Computed values

Crystal  Symmetry  System  observed  Theory  Remark  Result
ordered ReS1.25Se0.75  #6  -  -  r2SCAN+rVV10  -  density of states N(E) averaged over approximately EF ± 0.4 eV 0.268 states/eV per atom
RuIr3O8  #65  -  -  RPBE  -  density of states N(E) averaged over approximately EF ± 0.4 eV 0.489 states/eV per atom
Ti4Si3Ge  P2/m  -  -  LAK  -  density of states N(E) averaged over approximately EF ± 0.4 eV 0.503 states/eV per atom
AgCuNiAl  #216  Pb substitutional on Al, substituted fraction x = 1/8  -  LAK  -  density of states N(E) averaged over approximately EF ± 0.4 eV 0.408 states/eV per atom
In3Ga2P3As2  #44  -  -  GGA-PBEsol  -  length of lattice vector a 4.078 angstrom; unit-cell edge length b 4.089 angstrom; unit-cell edge length c 29.05 angstrom; ρ_calc 4.981 g cm⁻³; mean NN distance 2.475 angstrom; shortest interatomic distance 2.404 angstrom
Si2GeN4(0 1 0) surface  #11  slab thickness = 4.4 Å  -  LDA  -  E_surf 3.0 J/m^2
CsI3  Pnma  (001) surface, 15.1 Å film  bulk CsI3 (Pnma): band gap = 1.79 eV (single crystal)  GGA-PBE  -  calculated VBM–CBM gap 1.9 eV
SnO2  -  (010)-cut slab, around 12 Å in thickness  -  GGA-PBE  -  valence band maximum below the vacuum level 7.3 eV
Pd  Fm-3m  (110) surface, 8.2 Å film  -  LDA (VWN)  doubtful: the average over energy may be far from the value at the Fermi level itself, and can even change the other way  density of states N(E) averaged over approximately EF ± 0.2 eV 2.319 states/eV per atom
Cs2CdHgCl6  Fm-3m  -  -  LDA  doubtful: the cell and its end members may not have kept one structure  mixing energy relative to CsCdCl3 and CsHgCl3 in the Pm-3m structure 2.017 meV/atom
Nb4CP3  #156  -  -  LDA  -  density of states N(E) averaged over approximately EF ± 0.4 eV 0.451 states/eV per atom
Mo3S4SeTe  #8  freestanding sheet, 3 layers thick  -  optB86b-vdW  doubtful  valence band maximum below the vacuum level 4.5 eV
InGa3N2As2  #38  -  -  LDA  -  density of states N(E) averaged over approximately EF ± 0.4 eV 0.164 states/eV per atom
Hf2ZrS6  C2/m  sheet, 2 layers  -  PBE+D3(BJ)  -  electron affinity χ 5.3 eV
TiSi  #65  Sc substitutional on Ti, substituted fraction x = 1/16  -  r2SCAN+SOC  -  density of states N(E) averaged over approximately EF ± 0.4 eV 0.553 states/eV per atom
HfMoSe3Te  #156  -  -  rev-vdW-DF2  -  density of states N(E) averaged over approximately EF ± 0.4 eV 0.400 states/eV per atom